Computed values

With DFT-r2SCAN, we obtain for a (100) slab of PdPtGeSi (Pmn2₁) (7.1 Å film) a calculated energy gap of 0.00 eV.
Calculations on Ge incorporated on the Sb sublattice in pyrite-type gold diantimonide (1 in 16) with DFT-PBE yield a unit-cell parameter a of 6.746 Å, a ⟨dNN⟩ (dopant site, 4-fold coordination) of 2.716 Å and a relative variation of the volume per atom of -1.492 %.
With TPSS, we obtain for InGa2Al2As5 (Imm2) a calculated Eg^dir of 1.030 eV.
Calculations on a nanosheet of ReMoS₄ (Pmmn) (1 layer) with rev-vdW-DF2 yield an E_f of -0.70 eV atom⁻¹.
Calculations on a neutral Nb monovacancy in lithium niobite (LiNbO₂) (32-atom cell) with DFT-r2SCAN yield an average outward displacement of the defect's nearest neighbors of 0.052 Å and a largest atomic shift in the host crystal of 0.111 Å.
Calculations on a (110) slab of ordered Ta₀.₅Nb₀.₅ (Pm3̄m) (7.0 Å film) with DFT-PBEsol yield a N(E) within ~0.2 eV of EF of 1.182 states/eV per atom.
With PBE+D4, we obtain for a nanosheet of ordered InTe₀.₅Se₀.₅ (R3m) (1 layer) a cleavage energy Ecl of 0.32 J/m².
Calculations on Mg2ZnO3 (Immm) with PBE+D3(BJ) (remark: doubtful: it includes the strain energy of another functional's geometry) yield an E_f of -2.33 eV atom⁻¹.
Calculations on Fe2SeTe (Pmmn) with DFT-PBEsol yield a N(E) within ~0.2 eV of EF of 0.990 states/eV per atom, a spin polarisation near the Fermi level of -22.53 % and a maximum spin magnetic moment on a single atom of 1.612 Bohr magnetons.
Calculations on a (101) slab of C16 NiZr₂ (10.2 Å film) with DFT-PBE yield an average distance from each atom to its closest neighbor of 2.642 Å, a film thickness (nucleus to nucleus) of 8.665 Å and a shortest interatomic distance of 2.547 Å.
With DFT-HSE06, we obtain for a neutral Pt monovacancy in a sheet of platinum(IV) sulfide (36-atom cell) an ionization potential of 6.04 eV.
With r2SCAN+D3(BJ), we obtain for a neutral S vacancy in Li8SeS3 (Pm-3m) (48-atom cell, from the pure elements) (remark: doubtful: it includes the strain energy of another functional's geometry) a formation energy of 5.53 eV.
Calculations on the (010) surface of Cd3ZnS2Se2 (Cm) (8.4 Å film) with DFT-PBE yield a calculated energy gap of 1.59 eV.
With DFT-PBEsol, we obtain for Sb incorporated on the Sn sublattice (4-fold site) in ordered SnSi₁.₅Ge₁.₅C (Cm) (1 in 6) a N(E) within ~0.4 eV of EF of 0.213 states/eV per atom.
Calculations on a (101) slab of beta-copper mercury iodide (I4̄2m) (5.4 Å film) with DFT-PBEsol yield a surface formation energy of 0.13 J/m².
Calculations on a (010) slab of Hf₃O₈ (Cmmm) (11.2 Å film) with DFT-PBEsol yield a N(E) within ~0.2 eV of EF of 1.203 states/eV per atom.
With DFT-PBE, we obtain for a (100) slab of Ga₂Nb₃ (P4/mbm) (10.4 Å film) a N(E) within ~0.2 eV of EF of 0.774 states/eV per atom.
Calculations on a (110) slab of Ru₂VY (P4/mmm) (8.7 Å film) with DFT-PBE (remark: doubtful: it includes the strain energy of another functional's geometry) yield a surface formation energy of 1.49 J/m².
Calculations on a sheet of Pt2TeS3 with HSE06@PBE yield a calculated energy gap of 1.81 eV.
With SevenNet-l3i5 (machine-learned potential), we obtain for MoHfN₂ (P6̄m2) an E_f of -1.03 eV atom⁻¹.
Calculations on Li2ZrF6 (P-31m) with PET-MAD-S 1.6+D3(BJ) (machine-learned potential) yield a cell volume per atom of 10.8 Å3/atom. As measured, it has a volume of 11.09 Å³/atom (diffraction).
Calculations on a neutral Zr antisite on the Hf site in ordered SrHf₀.₅Zr₀.₅O₃ (P4/mbm) (40-atom cell) with HSE06@PBE yield a calculated largest eigenvalue gap in the neighborhood of the Fermi level of 5.614 eV and a calculated energy separation between the highest filled and lowest empty states of 5.614 eV.
Calculations on a nanosheet of AlB₅N₆ (Cm) (1 layer) with rev-vdW-DF2 yield a cleavage energy Ecl of 0.49 J/m².
Calculations on a (100) slab of GaPt₂Sb (Pmn2₁) (5.7 Å film) with DFT-PBEsol yield a surface formation energy of 1.23 J/m².
With DFT-PBEsol, we obtain for a (110) slab of white tin (tin) (4.2 Å film) (remark: doubtful) a N(E) within ~0.2 eV of EF of 0.556 states/eV per atom.
With DFT (LDA), we obtain for a (112̄0) slab of BAlAsBi (R3m) (7.9 Å film) an ionization potential of 4.88 eV.
With vdW-DF-C09, we obtain for Cs2FI (P4/mbm) a hole effective mass (harmonic mean over directions) of 0.714 m_0.
Calculations on Al incorporated on the Si sublattice (site 1 of 2) in coesite (silicon dioxide) (C2/c) (1 in 8) with DFT-r2SCAN yield a total spin moment ms of the cell of 1 Bohr magnetons and a maximum spin magnetic moment on a single atom of 0.194 Bohr magnetons.
With DFT-PBE, we obtain for a (112̄0) slab of ordered AlP₀.₅As₀.₅ (P3m1) (7.9 Å film) an EA of 3.84 eV.
Calculations on the (010) surface of CoNiB (Ima2) (7.4 Å film) with DFT-PBEsol yield a N(E) within ~0.2 eV of EF of 0.973 states/eV per atom, a spin polarisation near the Fermi level of -19.42 % and a maximum spin magnetic moment on a single atom of 1.223 Bohr magnetons.
With PW91, we obtain for HfSiC₂ (P3m1) a hole effective mass (harmonic mean over directions) of 0.942 m_0.
With DFT-PBEsol, we obtain for In4AlP3As2 (Cm) a unit-cell parameter a of 7.197 Å, a lattice constant b of 4.155 Å and a length of lattice vector c of 17.15 Å.